Simulation summary

Task: estimate the PBEsol+U result for AlCrGaInO6 (space group R3) (parallel spins).
Answer: largest spin moment on one atom 2.898 μB

Task: estimate the HSEsol result for Cu2MnMgN (space group P4/mmm).
Answer: largest spin moment on one atom 3.543 μB

Q: What does r2SCAN give for NiWO4 (space group P2/c) (-1% biaxial strain in the (010) plane)?
A: The largest spin moment on one atom is 1.660 μB, the median energy of the optical transitions is 5.810 eV, the energy relative to the unstrained cell is 2.173 meV/atom and the mean in-plane stress, positive in tension is -3.041 GPa.
In experiments on unstrained NiWO4 (P2/c), the ordered moment is 2.25 μB (single crystal, for Ni, single-crystal neutron diffraction).

Task: estimate the HISS result for CrNb2Ti2N5 (space group R-3m) (R-3m-type order, 29% pairs of dissimilar atoms).
Answer: largest spin moment on one atom 2.485 μB

Q: What does v2-sregTM give for BiNdSbO4Br (space group I4/mmm)?
A: The largest spin moment on one atom is 2.757 μB.

Q: What does PBEsol give for MnCdS2 (space group Cm) (biaxially strained by +1% in the (100) plane)?
A: The largest spin moment on one atom is 4.101 μB, the energy relative to the unstrained cell is 1.248 meV/atom and the mean in-plane stress, positive in tension is 0.950 GPa.

Task: estimate the DD-r2SCANH result for FeNaCs2ClF5 (space group I4mm).
Answer: largest spin moment on one atom 4.440 μB

Task: estimate the WC result for InFeGaF6 (space group C2) (spins parallel).
Answer: largest spin moment on one atom 3.635 μB

Q: What does r2SCAN give for cesium hexafluoroosmate(V) (space group R-3m) (uniaxial strain ε = +1% along [1-100])?
A: The largest spin moment on one atom is 2.286 μB, the energy relative to the unstrained cell is -0.019 meV/atom and the uniaxial stress, positive in tension is 0.245 GPa.

Q: What does PBEsol give for CrCoY2O6 (space group R-3)?
A: The largest spin moment on one atom is 2.278 μB.

Q: What does LDA give for OsHBr2Cl4 (space group C2/m)?
A: The largest spin moment on one atom is 1.622 μB.

Q: What does MS-B86bl give for Ni2AgAsO6 (space group R3) (AFM, alternating (10-11) planes)?
A: The largest spin moment on one atom is 1.612 μB.